DFT results

Sb2Te3 [C2/c]
functional: DFT (LDA)
atomic volume: 32 Å^3/atom
expt.: Sb2Te3 (R-3m): volume = 31.24 Å³/atom (diffraction)

cubic SrHfO3 [Pm-3m], at 4.5 GPa
functional: DFT-PBEsol
Poisson's ratio (Hill): 0.261
speed of sound (longitudinal, polycrystalline): 6.634 km/s
transverse acoustic velocity vT in polycrystalline form: 3.771 km/s
θD from the mean sound velocity: 524.8 K
expt.: SrHfO3 (orthorhombic perovskite, Pnma) at ambient pressure: longitudinal speed of sound = 6118 m/s (ceramic, 298 K, 91% dense, ultrasonic pulse-echo), transverse speed of sound = 3531 m/s (ceramic, 298 K, 91% dense, ultrasonic pulse-echo), Debye temperature = 490 K (ceramic, from elastic constants, 91% dense, ultrasonic pulse-echo)

Au2InSb (gold indium antimonide) [P21/m]
functional: DFT-PBE
remark: doubtful
near-Fermi-level density of states (DOS, window half-width ≈ 0.2 eV): 0.485 states/eV per atom

TiSi2O6 [C2], biaxially strained by -0.75% in the (001) plane
functional: rigid-ion Morse (force field)
energy relative to the unstrained structure: 0.331 meV/atom
average in-plane stress (tensile positive): -0.491 GPa

Sc2InAlN4 (scandium indium aluminum nitride) [Pmmm], external pressure of 10 GPa
functional: DFT-HSE06
theoretical bandgap energy: 2.0 eV

CdZnSSe [P3m1], +1% biaxial strain in the (0001) plane
functional: Stillinger-Weber (force field)
atomic volume: 24 Å^3/atom

MgCd2HgTe4 [Cm]
functional: TPSS
remark: doubtful: it includes the strain energy of another functional's geometry
formation enthalpy: -0.5 eV/atom

SiO2 [Pna21]
functional: DFT-PBE
atomic volume: 16 Å^3/atom
expt.: SiO2 (P3221): volume = 12.58 Å³/atom (298 K, diffraction)

CoMgTi4O8 (cobalt magnesium titanium oxide) [F-43m]
functional: HSE03
remark: doubtful
theoretical bandgap energy: 0.0 eV

SnSi11 [C222], -0.75% biaxial strain in the (001) plane
functional: DFT-PBEsol
atomic volume: 16 Å^3/atom

ReSTe, two-dimensional (2D) nanosheet
functional: DFT-PBE
remark: doubtful
E_vac − EF: 4.7 eV

TiSnS4 (titanium tin sulfide) [I-4], [001] axis strained uniaxially by -1.5%
functional: DFT (LDA)
energy relative to the unstrained structure: 0.395 meV/atom
uniaxial stress σ (positive in tension): -0.346 GPa

LaInV2O8 [I-4m2]
functional: GW (G0W0 from PBE)
theoretical bandgap energy: 4.0 eV

Nb2ZrMoO8 [Pmm2], -1.5% uniaxial strain along [010]
functional: MACE-MPA-0 (machine-learned potential)
atomic volume: 11 Å^3/atom

AuAgHg2 [Pmm2], -2.25% biaxial strain in the (001) plane, other dimensions held
functional: DFT-PBEsol
average nearest-neighbor distance: 2.879 Å
minimum distance from Ag to its nearest neighbors: 2.876 Å
longest Ag–X distance (X = first-shell neighbor): 3.019 Å

HfO2 (hafnium oxide) [C2/m], biaxially strained by -1.6% in the (100) plane
functional: DFT-r2SCAN
energy relative to the unstrained structure: 6.947 meV/atom
average in-plane stress (tensile positive): -4.725 GPa